First-principles data

## germanium(IV) oxide in I4/m, tetragonal
r²SCAN results
volume per atom: 11.3 Å^3/atom
measured: GeO2 (P42/mnm): volume = 9.26 Å³/atom (diffraction)

## SnN2O6 in P21
r2SCAN+rVV10 results
volume per atom: 12.8 Å^3/atom

## magnetite (triiron tetraoxide) in Fd-3m, cubic
HSE06 results
volume per atom: 10.6 Å^3/atom
measured: volume = 10.57 Å³/atom (diffraction)

## GaMnMg2LaP4 in P21/c, monoclinic
r2SCAN+rVV10 results
volume per atom: 22.9 Å^3/atom

## PmP2O6Br in P-1, triclinic
r2SCAN+rVV10 results
volume per atom: 18.2 Å^3/atom

## Mn2HfMg in P3, trigonal
r²SCAN results
volume per atom: 17.4 Å^3/atom

## MgZr2SnO6 in P21/c
r2SCAN+rVV10 results
volume per atom: 12.7 Å^3/atom

## Be2Ca3Si3 in Cmcm, orthorhombic
PBEsol results
volume per atom: 19.6 Å^3/atom

## MoTiGe2 in C2/c, monoclinic, no spin
r²SCAN results
volume per atom: 16.2 Å^3/atom

## AlZnN in P1, triclinic
r²SCAN results
volume per atom: 12.1 Å^3/atom

## CrIn3Mg2S8 in R-3m, rhombohedral
r²SCAN results
volume per atom: 21.6 Å^3/atom

## AlSi in Pmma
r²SCAN results
volume per atom: 18.1 Å^3/atom

## Fe3InO6 in Cm
r2SCAN+U results
volume per atom: 11.9 Å^3/atom

## Co2MgCaN2 in P-4m2, tetragonal
r²SCAN results
volume per atom: 13.5 Å^3/atom

## Ni2CoGe2 in C2/m, monoclinic
r²SCAN results
volume per atom: 12.7 Å^3/atom

## MoHf3N6 in R3, rhombohedral
r²SCAN results
volume per atom: 12.3 Å^3/atom